Simulation summary

DFT (PBEsol) run on β-NiMn finished: average volume per atom = 11.9 Å3/atom; vs experiment: volume 13.23 Å³/atom (diffraction)
DFT (PBEsol) run on L12-ordered Fe3Pt, neutral iron-site vacancy, 32-site supercell, μ_Fe at the Fe-rich limit finished: E_form = 1.70 eV
DFT (PBE) run on ordered NbAs0.5P0.5(010) surface (space group Imm2), thickness t = 6.8 Å finished: DOS near EF (about ±0.2 eV) = 0.571 states/eV per atom
DFT (PBEsol) run on RuNiAl2(110) surface (space group P4/mmm), thickness t = 4.2 Å finished: average distance from each atom to its closest neighbor = 2.468 Å, film thickness (nucleus to nucleus) = 2.133 Å, separation of the closest pair of atoms = 2.445 Å
MS2 run on Li2PbMgP2O8 (space group P-3), nitrogen substituting for oxygen (2-fold site), 12.5% N-doped finished: total spin magnetic moment of the cell = 1 Bohr magnetons, maximum local spin moment = 0.568 Bohr magnetons
optB88-vdW run on TaTiSe4 (space group P-6m2), neutral titanium interstitial, relative to the pure elements, supercell of 24 atoms (remark: doubtful: it includes the strain energy of another functional's geometry) finished: E_form = -1.93 eV
vdW-DF-C09 run on Mg4Zn2S3Te3 (space group Cm) finished: formation energy per atom = -0.97 eV atom⁻¹
PBE0@PBE run on BN (space group F-43m), (110) surface, 12.8 Å film finished: electron affinity = 3.30 eV; vs experiment: BN (cubic, F-43m): electron affinity -0.3 eV
PET-MAD-S 1.6 (machine-learned potential) run on HfTaNbC3(010) surface (space group Imm2), thickness t = 6.7 Å finished: surface energy = 1.72 J/m²
DFT (PBEsol) run on MnP-type PtGe(010) surface, thickness t = 3.7 Å finished: DOS near EF (about ±0.4 eV) = 0.344 states/eV per atom
CHGNet 0.3.0 (machine-learned potential) run on ordered TiSTe0.5Se0.5, isolated sheet (remark: doubtful: the cell and its end members may not have kept one structure) finished: mixing enthalpy ΔH_mix with respect to TiSSe and TiSTe in the same 2D structure = -4.188 meV per atom
DFT (PBEsol) run on anatase TiO2(110) surface, thickness t = 4.0 Å finished: average distance from each atom to its closest neighbor = 1.823 Å, film thickness (nucleus to nucleus) = 2.798 Å, separation of the closest pair of atoms = 1.784 Å
PBEsol+D3(BJ) run on ferroelectric NaNO2(010) surface, thickness t = 13.5 Å (remark: doubtful: it includes the strain energy of another functional's geometry) finished: surface energy = 0.50 J/m²
DFT (PBE) run on Sc5InN6 (space group C2/m) finished: direction-averaged hole mass mh (harmonic mean) = 0.511 m_e
DFT (LDA) run on InBr3 (space group C2/m), isolated sheet, 2 layers thick finished: electron affinity = 4.54 eV
TPSS run on PtHg4 (space group Im-3m), neutral platinum-site vacancy, simulation box of 25 atoms finished: DOS near EF (about ±0.4 eV) = 0.338 states/eV per atom